Computed values

the Ti-Ta-Al compound Ti3TaAl4 in C2/m, No. 12 was studied in r²SCAN+SOC, where its enthalpy of formation equals -0.4 eV atom⁻¹.

Within MVS, CuHg2GaS4 in I-4 is found to have an orientationally averaged effective hole mass (harmonic average) of 0.378 m_e.

the Ni-Cu compound NiCu in Pmmn, No. 59 was studied in HISS, where its magnetic moment equals 0.5 μ_B/atom.

Within PBEsol, Cs2Rb3KAt6 in Cm, No. 8 is found to have a CBM effective mass of 0.27 m_e.

Within N12, the Mn-Ru-Al compound MnRu2Al in R-3m, No. 166 is found to have an electronic DOS in a window of about ±0.4 eV centered on the Fermi energy of 0.464 states/eV per atom and a highest spin moment of any atom of 2.305 μ_B.

the Cu-Al-Bi compound CuAlBi in P6_3mc, No. 186 was studied in WC (remark: doubtful: it includes the strain energy of another functional's geometry), where its enthalpy of formation equals 0.1 eV atom⁻¹.

CH2N4 in P1, No. 1 was studied in HSE06+D3(BJ), where its enthalpy of formation equals 0.1 eV atom⁻¹. In experiments on it, the formation enthalpy is 236 kJ/mol (quoted from the NIST WebBook).

Within r2SCAN, MnPt5 in Cmmm (+2% biaxial strain in the (010) plane) is found to have an electronic DOS in a window of about ±0.2 eV centered on the Fermi energy of 0.820 states/eV per atom, a DOS spin polarization near EF of 20.76 %, a highest spin moment of any atom of 4.180 μ_B, a strain-induced change in total energy of 10.21 meV per atom and an avg. in-plane stress (+ = tension) of 5.106 GPa.